DFT results

YZnP (#187) was studied in GGA-PBEsol, where its volume equals 17.8 Å³/atom.
PtNi2Ga (I-4m2) was studied in r²SCAN, where its volume equals 12.5 Å³/atom.
TiNiCuSi2 (I-4m2) was studied in MACE-MPA-0 (machine-learned potential), where its volume equals 13.3 Å³/atom.
Within r²SCAN, SrAsH (#11) (+0.8% (010) biaxial strain) is found to have a volume of 22.6 Å³/atom.
Within HSE, BaSrCaFeSe6 (F-43m) is found to have a volume of 27.7 Å³/atom.
Be3Mg2CdSe6 (#5) was studied in GGA-PBEsol, where its volume equals 21.4 Å³/atom.
Within GGA-PBEsol, Cd3HgZn2Te6 (#156) (at p = 0.5 GPa) is found to have a volume of 31.7 Å³/atom.
Within PET-OMAD-S (machine-learned potential), ZnIn4N4S (#160) (+2% (0001) biaxial strain) is found to have a volume of 16.6 Å³/atom.
ordered Mg0.25Cd0.75S0.5Se0.5 (#160) (at p = 4.5 GPa) was studied in PET-OMat-S (machine-learned potential), where its volume equals 25.2 Å³/atom.
CaHfN2 (#141) was studied in r²SCAN, where its volume equals 12.9 Å³/atom.
B5N2SbPAs (Cm) was studied in r²SCAN, where its volume equals 10.6 Å³/atom.
Within BEEF-vdW, RbNa2As (#166) is found to have a volume of 33.7 Å³/atom.
TaP (#109) (-1.6% (001) biaxial strain) was studied in vdW-DF2, where its volume equals 16.7 Å³/atom.
Within HSEsol, Cu2HgPbS4 (#121) (+2% (001) biaxial strain) is found to have a volume of 21.7 Å³/atom.
Within r²SCAN, ordered RbBeBr2.5Cl0.5 (#8) is found to have a volume of 31.2 Å³/atom.
Within DFT-LDA, NbWS4 (P2/m) is found to have a volume of 17.6 Å³/atom.
Within GGA-PBEsol, YLuVAsO8 (#119) is found to have a volume of 12.9 Å³/atom.
YSc2InN4 (#139) (+1% axial strain in the [110] direction) was studied in r²SCAN, where its volume equals 12.7 Å³/atom.
Within PET-OMat-S (machine-learned potential), pyrochlore Ca2Ta2O7 (-1.5% axial strain in the [111] direction) is found to have a volume of 13.2 Å³/atom. In the lab, unstrained Ca2Ta2O7 (Fd-3m) shows a volume of 12.67 Å³/atom (diffraction).
CaTiO3 (R-3) was studied in HSE, where its volume equals 12.1 Å³/atom. Experiment gives CaTiO3 (Pnma) a volume of 11.18 Å³/atom (298 K, diffraction).
YScIn2N4 (#99) (+2% (001) biaxial strain) was studied in SevenNet-l3i5+D3(BJ) (machine-learned potential), where its volume equals 13.2 Å³/atom.
Within HSE, Mg3Rh3Ge (#166) is found to have a volume of 15.9 Å³/atom.
Within HSE, K2Al2Po3Te (#42) is found to have a volume of 34.7 Å³/atom.
Within r²SCAN, MoPd3 (#194) is found to have a volume of 14.9 Å³/atom.
Sr2Ir3Au (#166) was studied in GGA-PBEsol, where its volume equals 19.2 Å³/atom.
Sr2MnSnO6 (#87) (+1.2% (001) biaxial strain) was studied in PET-OMat-S (machine-learned potential), where its volume equals 12.8 Å³/atom.
ordered Cd0.25Hg0.25Zn0.5Te (#8) was studied in DFT-LDA, where its volume equals 30.3 Å³/atom.
Within Stillinger-Weber (force field), Hg2Zn5S5Te2 (R3m) is found to have a volume of 23.8 Å³/atom.
Within GGA-PBEsol, hexagonal ZnSe (+0.5% axial strain in the [11-20] direction) is found to have a volume of 22.5 Å³/atom. As measured, unstrained ZnSe (P63mc) has a volume of 22.39 Å³/atom (diffraction).
Within SevenNet-0+D3(BJ) (machine-learned potential), ScNbO4 (#216) is found to have a volume of 28.9 Å³/atom.
Within GGA-PBEsol, NaBiSeTe (#160) is found to have a volume of 29.1 Å³/atom.
Na2ZnSiTe4 (#82) was studied in r²SCAN, where its volume equals 32.9 Å³/atom.